{"formula": "CsNaIn2O2", "sg": "Cm, monoclinic", "xc": "HSE06", "computed Eg (direct) [eV]": 1.903, "hole effective mass (harmonic mean over directions) [m_0]": 2.108, "VRH shear modulus G [GPa]": 10.68, "Hill-averaged Young's modulus [GPa]": 26.85, "Poisson's ratio (Voigt–Reuss–Hill average)": 0.257, "longitudinal sound speed in the polycrystalline material [km/s]": 2.693}
{"formula": "zirconium(IV) molybdate", "sg": "C2/m, monoclinic", "xc": "HSE06+D3(BJ)", "computed Eg (direct) [eV]": 4.757}
{"formula": "Li2TiN2", "sg": "P-3m1, trigonal", "case": "uniaxial strain ε = +1.2% along [1-100]", "xc": "r2SCAN", "computed Eg (direct) [eV]": 1.697}
{"formula": "Ba3Sr3As2PBr3", "sg": "Cm, monoclinic", "xc": "r2SCAN", "computed Eg (direct) [eV]": 1.686}
{"formula": "baria", "sg": "P6_3/m, hexagonal", "xc": "HSE06", "computed Eg (direct) [eV]": 2.612, "lab value": "BaO (NaCl type, Fm-3m): smallest direct gap 3.98 eV (single crystal, 2 K, direct gap at X point)"}
{"formula": "Al6NP4As", "sg": "P3m1, trigonal", "xc": "r2SCAN", "computed Eg (direct) [eV]": 0.718}
{"formula": "ordered Mg0.125Zn0.875O", "sg": "P3m1, trigonal", "case": "(0001) in-plane biaxial strain of +3%, no out-of-plane cell relaxation", "xc": "DD-r²SCANH", "computed Eg (direct) [eV]": 3.621}
{"formula": "Cu2ZnSiS2Te2", "sg": "C2, monoclinic", "xc": "r2SCAN", "computed Eg (direct) [eV]": 1.104}
{"formula": "CsY2TlSe4", "sg": "P-6m2, hexagonal", "case": "under uniaxial strain of +1% in the [0001] direction, other dimensions fixed", "xc": "HSE06", "computed Eg (direct) [eV]": 3.028}
{"formula": "Rb2SrCdCl6", "sg": "Fm-3m, cubic", "xc": "optB88-vdW", "computed Eg (direct) [eV]": 4.048}
{"formula": "4H-zinc(II) sulfide", "sg": "P6_3mc, hexagonal", "case": "under 2.5 GPa", "xc": "PBEsol", "computed Eg (direct) [eV]": 2.256, "lab value": "ZnS (4H, P63mc) at ambient pressure: band gap 3.85 eV"}
{"formula": "BaCaBiAsO6", "sg": "R3, rhombohedral", "xc": "HSE06", "computed Eg (direct) [eV]": 3.774, "hole effective mass (harmonic mean over directions) [m_0]": 0.988}
{"formula": "AgY2AsTe2", "sg": "I-4m2, tetragonal", "xc": "HSE06", "computed Eg (direct) [eV]": 1.980, "hole effective mass (harmonic mean over directions) [m_0]": 0.685}
{"formula": "cadmium monoxide", "sg": "F-43m, cubic", "xc": "HSE06", "computed Eg (direct) [eV]": 0.993, "lab value": "CdO (Fm-3m): smallest direct gap 2.28 eV (100 K, thermoreflectance)"}
{"formula": "BaMgSi", "sg": "Pnma, orthorhombic", "xc": "HSE06", "computed Eg (direct) [eV]": 0.371}
{"formula": "InGa3Al3N7", "sg": "R3m, rhombohedral", "xc": "r²SCAN-L", "computed Eg (direct) [eV]": 1.081}
{"formula": "MgCdZnSe3", "sg": "P6_3mc, hexagonal", "xc": "N12-SX", "computed Eg (direct) [eV]": 2.168}
{"formula": "rhombohedral potassium metaniobate", "sg": "R3m, rhombohedral", "case": "ε_biax = -1% in the (11-20) plane", "xc": "HSE06", "computed Eg (direct) [eV]": 4.501}
{"formula": "orpiment (diarsenic trisulfide)", "sg": "P2_1/c, monoclinic", "xc": "HISS", "computed Eg (direct) [eV]": 3.335, "lab value": "As2S3 (phase not stated): smallest direct gap 2.8 eV (single crystal, absorption)"}
{"formula": "Y3ScO6", "sg": "R-3", "xc": "HISS", "computed Eg (direct) [eV]": 7.037}
{"formula": "YFBr2", "sg": "P63/mmc", "xc": "HSE06+D3", "computed Eg (direct) [eV]": 5.115}
{"formula": "Sc2GaAlN4", "sg": "P2/m, monoclinic", "xc": "HSE06", "computed Eg (direct) [eV]": 2.269}
{"formula": "rhombohedral barium titanium oxide", "xc": "HISS", "computed Eg (direct) [eV]": 5.049, "lab value": "BaTiO3 (tetragonal, P4mm): smallest direct gap 3.13 eV (single crystal, 298 K, from k^2 extrapolation, optical absorption edge)"}
{"formula": "Ga2BP3", "sg": "P3m1, trigonal", "case": "uniaxial strain ε = +2.4% along [0001]", "xc": "GW (G₀W₀@HSE06)", "computed Eg (direct) [eV]": 2.049}